Task: estimate the PET-OMAD-S (machine-learned potential) result for bcc Na.
Answer: volume per atom 36.2 Å³ per atom
In experiments on it, the volume is 37.71 Å³/atom (5 K, diffraction).

Q: What does DFT (PBEsol) give for zinc-blende AlAs (space group F-43m) (+1% [001] uniaxial strain)?
A: The volume per atom is 23.0 Å³ per atom.
As measured, unstrained AlAs (F-43m) has a volume of 22.67 Å³/atom (diffraction).

Task: estimate the PET-OMat-S (machine-learned potential) result for AgAl (space group P63/mmc).
Answer: volume per atom 16.9 Å³ per atom
Experimentally, AgAl (R-3m) has a volume of 17.18 Å³/atom (diffraction).

Q: What does r2SCAN meta-GGA give for Ag (space group Fm-3m) (-2% biaxial strain in the (001) plane)?
A: The volume per atom is 17.1 Å³ per atom.
Measurements on unstrained Ag (Fm-3m) find a volume of 17.06 Å³/atom (diffraction).

Q: What does PET-OMAD-S (machine-learned potential) give for ZrPtGe (space group F-43m) (under 6 GPa)?
A: The volume per atom is 18.5 Å³ per atom.
Measurements on ZrPtGe (Pnma) at ambient pressure find a volume of 16.91 Å³/atom (295 K, diffraction).

Task: estimate the DFT (PBE) result for rock-salt MgS.
Answer: volume per atom 17.9 Å³ per atom
As measured, it has a volume of 17.61 Å³/atom (diffraction).

Q: What does DFT (PBEsol) give for HfTiO4 (space group I41/amd)?
A: The volume per atom is 12.0 Å³ per atom.

Task: estimate the PET-OMAD-S (machine-learned potential) result for calcite (CaCO3).
Answer: volume per atom 12.1 Å³ per atom
Experiment gives it a volume of 12.20 Å³/atom (diffraction).

Q: What does DFT-LDA give for B3 AlSb?
A: The volume per atom is 28.4 Å³ per atom.
As measured, it has a volume of 28.86 Å³/atom (diffraction).

Task: estimate the DFT (PBE) result for ScAlN2 (space group P-4m2) ((100) plane strained biaxially by +1.5%).
Answer: volume per atom 12.8 Å³ per atom

Q: What does r2SCAN meta-GGA give for bct Sn (space group I4/mmm) (remark: doubtful)?
A: The volume per atom is 27.1 Å³ per atom.
When it is measured, the volume is 29.51 Å³/atom (diffraction).

Task: estimate the MACE-MPA-0 (machine-learned potential) result for TiVGe2 (space group P4/mmm).
Answer: volume per atom 16.2 Å³ per atom

Task: estimate the DFT (PBE) result for shandite Rh3Sn2S2 (space group R-3m).
Answer: volume per atom 18.1 Å³ per atom

Q: What does DFT (PBE) give for TaNb (space group Pm-3m)?
A: The volume per atom is 18.2 Å³ per atom.

Q: What does DFT (PBEsol) give for Ti2AlC MAX phase (space group P63/mmc)?
A: The volume per atom is 13.6 Å³ per atom.

Task: estimate the DFT (PBEsol) result for NaN3 (space group R-3m) (at 5 GPa).
Answer: volume per atom 12.5 Å³ per atom

Task: estimate the DFT-LDA result for Ba2TeSe (space group P4/mmm).
Answer: volume per atom 37.6 Å³ per atom

Task: estimate the DFT-LDA result for IrO2 (space group P42/mnm) (at 1.5 GPa).
Answer: volume per atom 10.2 Å³ per atom
Measurements on IrO2 (P42/mnm) at ambient pressure find a volume of 10.68 Å³/atom (diffraction).

Task: estimate the PET-OMat-S (machine-learned potential) result for 2H delafossite AlAuO2.
Answer: volume per atom 11.4 Å³ per atom

Task: estimate the DFT (PBE) result for hcp Sc (space group P63/mmc).
Answer: volume per atom 24.7 Å³ per atom
In experiments on Sc (P63/mmc), the volume is 24.81 Å³/atom (diffraction).

Q: What does rigid-ion Morse (force field) give for ZrO2 (space group P42/nmc) (under 7.5 GPa) (remark: doubtful: this method may have relaxed the cell to another structure than the given one)?
A: The volume per atom is 10.8 Å³ per atom.
When ZrO2 (P42/nmc) at ambient pressure is measured, the volume is 11.13 Å³/atom (diffraction).

Q: What does PET-MAD-S 1.6 (machine-learned potential) give for L12 YAl3 (space group Pm-3m)?
A: The volume per atom is 19.2 Å³ per atom.

Task: estimate the revPBE result for wurtzite CdSe (space group P63mc).
Answer: volume per atom 30.5 Å³ per atom
In the lab, it shows a volume of 28.05 Å³/atom (diffraction).

Task: estimate the DFT (PBE) result for cubic SrF2.
Answer: volume per atom 16.7 Å³ per atom
As measured, SrF2 (Fm-3m) has a volume of 15.54 Å³/atom (diffraction).

Task: estimate the PET-MAD-S 1.6 (machine-learned potential) result for LiAg (space group P-6m2).
Answer: volume per atom 16.0 Å³ per atom
When LiAg (Pm-3m) is measured, the volume is 15.90 Å³/atom (diffraction).

Q: What does Stillinger-Weber (force field) give for zinc-blende ZnS (+1% [111] uniaxial strain)?
A: The volume per atom is 19.8 Å³ per atom.
Measurements on unstrained ZnS (F-43m) find a volume of 19.78 Å³/atom (diffraction).

Task: estimate the DFT (PBEsol) result for CsO (space group Immm) ((001) plane strained biaxially by +2.4%).
Answer: volume per atom 26.3 Å³ per atom
When unstrained CsO (Immm) is measured, the volume is 26.11 Å³/atom (diffraction).

Q: What does PBE+D3 give for tetragonal BaO2 (space group I4/mmm)?
A: The volume per atom is 17.3 Å³ per atom.
In experiments on BaO2 (I4/mmm), the volume is 16.33 Å³/atom (diffraction).

Task: estimate the DFT-LDA result for rock-salt CaSe (space group Fm-3m).
Answer: volume per atom 24.3 Å³ per atom

Q: What does DFT (PBEsol) give for NaAlSi (space group P4/nmm)?
A: The volume per atom is 20.5 Å³ per atom.
Experimentally, NaAlSi (P4/nmm) has a volume of 21.03 Å³/atom (diffraction).

Task: estimate the r2SCAN meta-GGA result for zinc-blende GaSb (space group F-43m).
Answer: volume per atom 28.8 Å³ per atom

Task: estimate the PET-OMat-S (machine-learned potential) result for LiGaO2 (space group I41/amd).
Answer: volume per atom 9.0 Å³ per atom
When LiGaO2 (Pna21) is measured, the volume is 10.75 Å³/atom (diffraction).